* Ta5Nb3Mn4In4 (I4mm): r2SCAN a-axis lattice constant 5.902 Å, lattice constant c 15.59 Å, density ρ 11.39 g/cm3, mean nearest-neighbour distance 2.691 Å, shortest Nb–X distance (X in the first shell) 2.617 Å, longest Nb bond length in the first coordination shell 3.141 Å
* rhombohedral PdNi3PtZr (R3m): BEEF-vdW calculated band gap 0.0 eV
* tetragonal ZrKRbCl6 (I-4): HLE16 (remark: doubtful) effective mass of electrons 4.74 mₑ
* Nb3VAu2 (P1): r²SCAN+rVV10 average volume per atom 17 Å³/atom
* monoclinic TiZrTe4 (P2/m): r²SCAN+D3(BJ) shortest Ti–X distance (X in the first shell) 2.787 Å, longest Ti bond length in the first coordination shell 2.800 Å
* Sc3Te2S2 (C2/m): N12 (remark: doubtful: it includes the strain energy of another functional's geometry) formation energy -1.4 eV per atom
* tetragonal ZnCd2Ge2O7 (P-421m): r2SCAN average volume per atom 13 Å³/atom
* Sr2ScRuO6 (P-1): PBEsol density of states N(E) averaged over approximately E_F ± 0.2 eV 0.250 states/eV per atom, spin polarisation in the vicinity of the Fermi level 41.45 %, maximum spin magnetic moment on a single atom 1.797 μB; vs experiment: Sr2ScRuO6 (P21/c): ordered moment 1.97 μB (for Ru, 3 K, neutron powder diffraction)
* rhombohedral Ni5CoFe (R3m): PBEsol average volume per atom 10 Å³/atom
* hexagonal Ni5Ir (P-62m), ε_biax = +1.5% in the (0001) plane, all other strains zero: PBEsol magnetization M 0.7 Bohr magnetons per atom
* hexagonal Sn2InPd3 (P6/mmm): PBEsol+DMFT maximum dynamically screened moment of a d shell in the paramagnetic state 0.000 μB, largest equal-time local magnetic moment of any d shell 0.685 μB, mass enhancement m*/m 1.012
* monoclinic Ga2CaSr2As4 (C2/m), ε_biax = -3.6% in the (001) plane, all other strains zero: HSE06 calculated band gap 0.5 eV
* Sr2CdSeO6 (Fm-3m): PBEsol B_0 137 GPa
* hexagonal PtTiSc (P-62m): WC (remark: doubtful: it includes the strain energy of another functional's geometry) formation energy -0.9 eV per atom
* orthorhombic NiCsO2 (Cmcm), magnetic moments reversed on every other (110) plane: r2SCAN average volume per atom 22 Å³/atom
* Pt5Ni4 (C2/m): BLYP magnetization M 0.5 Bohr magnetons per atom
* monoclinic VSrO3 (P21/m): HSE06 maximum spin magnetic moment on a single atom 0.993 μB
* triclinic GaRbBr6 (P1): HSE06@PBE calculated band gap 3.4 eV
* triclinic AuPd3Lu (P1), P1-ordered, unlike-pair fraction 44%: HSE06 calculated band gap 0.0 eV
* BaCaBiBr (R-3m), -4.5% uniaxial strain along [1-100]: HSE06 calculated lowest direct bandgap 2.329 eV
* rhombohedral CrO2 (R3m): r²SCAN+D3(BJ) average volume per atom 10 Å³/atom; vs experiment: CrO2 (P42/mnm): volume 9.50 Å³/atom (diffraction)
* monoclinic BiSeI (P21/m): r²SCAN+D3(BJ) calculated band gap 1.6 eV; vs experiment: BiSeI (Pnma): band gap 1.29 eV (powder, diffuse reflectance)
* SnS2, two-dimensional crystal, under an in-plane biaxial strain of +1%: SCAN strain energy per atom 2.260 meV atom⁻¹, mean in-plane 2D stress (positive = tensile) 0.971 N/m
* monoclinic MoLi2K2O4 (C2/m): HISS maximum spin magnetic moment on a single atom 1.303 μB